When GaI$_{3}$O$_{9}$ (P6$_{3}$) (with the lattice vectors of AlI$_{3}$O$_{9}$) is calculated with HSE03, the calculated VBM–CBM gap is 4.11 eV. In experiments on unstrained GaI3O9 (P63), the optical gap is 3.94 eV (at an unstated temperature, by optical measurement).
When HfRuTiN$_{3}$ (Imm2) (with the lattice vectors of HfZrTiN$_{3}$) is calculated with DFT (PBE), the calculated VBM–CBM gap is 0.00 eV.
When SnPbSSe (Pm) (-0.75% axial strain in the [010] direction) is calculated with DFT-LDA, the calculated VBM–CBM gap is 0.55 eV.
We ran PW91 on TaNbP$_{2}$ (Imm2) and found that its calculated VBM–CBM gap is 0.00 eV.
When Mg$_{3}$ZnO$_{4}$ (R-3m) is calculated with WC, the calculated VBM–CBM gap is 3.30 eV.
When In$_{2}$HfSiO$_{7}$ (Cm) is calculated with HSE06@PBE, the calculated VBM–CBM gap is 4.40 eV.
We ran r²SCAN+D3(BJ) on a sheet of BiSbSeTe2 (-1.5% biaxial strain in its plane) and found that its calculated VBM–CBM gap is 1.07 eV.
We ran B3PW91 on Al$_{2}$PAs (P-4m2) (with the lattice vectors of Ga$_{2}$PAs) and found that its calculated VBM–CBM gap is 2.55 eV.